According to GGA-PBEsol, Sr3CaO4 (Pm-3m, No. 221) has a theoretical min. direct gap of 3.174 eV. At the HSE06 level, TlSb2O4Br (P4/mmm) shows a theoretical min. direct gap of 2.588 eV and an optical transition energy (median) of 6.704 eV. According to B1WC, sinoite (Si2N2O) has a theoretical min. direct gap of 6.503 eV. According to r²SCAN+D3(BJ), HfZr4S3Se7 (P3m1, No. 156) (ε = +3% along [11-20], all other strain components zero) has a theoretical min. direct gap of 1.042 eV. According to evGW@r²SCAN, Na2Pb2S3 (C2/m, No. 12) has a theoretical min. direct gap of 2.561 eV. At the HSE06 level, Cd3ZnSe4 (R3m, No. 160) (fixed Cd3ZnS4 cell) shows a theoretical min. direct gap of 1.897 eV. According to DD-PBE0+SOC, MgCaSe2 (R3m, No. 160) has a theoretical min. direct gap of 4.049 eV. At the PBEsol+SOC level, ZnSnP2 (P-4m2, No. 115) (ε_biax = +2% in the (001) plane, all other strains zero) shows a theoretical min. direct gap of 0.306 eV. When unstrained ZnSnP2 (I-42d) is measured, the band gap is 1.45 eV (298 K). At the HSE06 level, β-HgS (F-43m, No. 216) shows a theoretical min. direct gap of 0.217 eV. Measurements on HgS (F-43m) find an optical gap of 0.54 eV (film, absorption edge from transmission and reflection). At the GGA-PBEsol level, AcZn2PN4 (I-42m, No. 121) ((100) in-plane biaxial strain of +0.75%) shows a theoretical min. direct gap of 1.760 eV. At the r²SCAN level, MgCd5S6 (Cm) (-2.4% biaxial strain in the (010) plane) shows a theoretical min. direct gap of 1.853 eV. At the HSE06 level, B1 YN (-3% uniaxial deformation along [001]) shows a theoretical min. direct gap of 1.403 eV, a strain energy Es of 13.88 meV atom⁻¹ and a stress along the uniaxial loading direction (positive for tension) of -10.74 GPa. Measurements on unstrained YN (Fm-3m) find a smallest direct gap of 1.45 eV (powder, optical absorption edge). At the DD-r²SCANH level, AuAlTe2 (I-42d) shows a theoretical min. direct gap of 1.202 eV. At the RS-DDH level, LaVO4 (P4/nbm) (at 3 GPa) shows a theoretical min. direct gap of 4.573 eV. At the evGW0@r²SCAN level, InGaAl2P4 (P-42m) shows a theoretical min. direct gap of 2.311 eV. According to mBJ, ScInN2 (R-3m) (at 15 GPa) has a theoretical min. direct gap of 3.709 eV. At the r²SCANh level, Al3P2Sb (P-4m2, No. 115) shows a theoretical min. direct gap of 1.421 eV. According to LDA, W3MoS2Se6 (P3m1, No. 156) ((0001) in-plane biaxial strain of -0.75%) has a theoretical min. direct gap of 0.816 eV. According to HSE06, CuSc3N2S2 (P-4m2) has a theoretical min. direct gap of 3.044 eV. According to HSE06, Fr2TlScCl6 (Fm-3m, No. 225) has a theoretical min. direct gap of 4.876 eV, a harmonic mean of the directional hole effective masses of 0.734 m₀, an arithmetic mean of the Voigt and Reuss shear moduli of 6.77 GPa, a polycrystalline Young's modulus (Hill) of 18.06 GPa, an elastic stiffness c11 of 38.51 GPa and an elastic stiffness c12 of 7.82 GPa. According to MS2, CuGa3P2Te2 (P-4m2, No. 115) has a theoretical min. direct gap of 0.601 eV. According to HSE06, ScSbO4 (Cmmm, No. 65) has a theoretical min. direct gap of 3.378 eV and a harmonic mean of the directional hole effective masses of 1.628 m₀. According to r²SCAN+D4, Mg2SiO4 (Fd-3m) (+2% biaxial strain in the (110) plane) has a theoretical min. direct gap of 5.627 eV. Experimentally, unstrained Mg2SiO4 (forsterite, Pnma) has an optical gap of 7.5 eV (single crystal, onset of absorption, possibly excitonic, band gap may be higher, optical transmission). At the HSE06+D3(BJ) level, Sb4S3SeTe2 (R3m, No. 160) ([11-20], [1-100] shear strain component = +5.4%) shows a theoretical min. direct gap of 0.404 eV. At the HSE06 level, ZnIn2SnO6 (R3, No. 146) shows a theoretical min. direct gap of 3.002 eV. At the HSE06 level, Sn2PbSi5 (P-42m) (-0.75% uniaxial strain along [001]) shows a theoretical min. direct gap of 0.475 eV, a strain energy Es of 0.389 meV atom⁻¹ and a stress along the uniaxial loading direction (positive for tension) of -0.639 GPa. According to DD-r²SCANH, chalcopyrite MgSiAs2 ((100) in-plane biaxial strain of +1.6%) has a theoretical min. direct gap of 2.039 eV. In experiments on unstrained MgSiAs2 (I-42d), the band gap is 1.83 eV. According to PBE0, LiHg2BSe4 (I-4, No. 82) has a theoretical min. direct gap of 2.281 eV. At the HISS level, In3GaAs4 (Pmm2) shows a theoretical min. direct gap of 0.936 eV. Experimentally, In3GaAs4 (alloy, F-43m) has a band gap of 0.57 eV (13 K, photoluminescence). According to r²SCAN+D3(BJ)-ATM, Mg2Zn2SSe3 (P3m1, No. 156) (+1% uniaxial deformation along [11-20]) has a theoretical min. direct gap of 2.162 eV. According to GGA-PBEsol, AlBNP (Pmc2_1, No. 26) (ε_biax = +3% in the (001) plane, all other strains zero) has a theoretical min. direct gap of 0.622 eV. At the WC level, ZrOTe (P4/nmm, No. 129) shows a theoretical min. direct gap of 0.846 eV.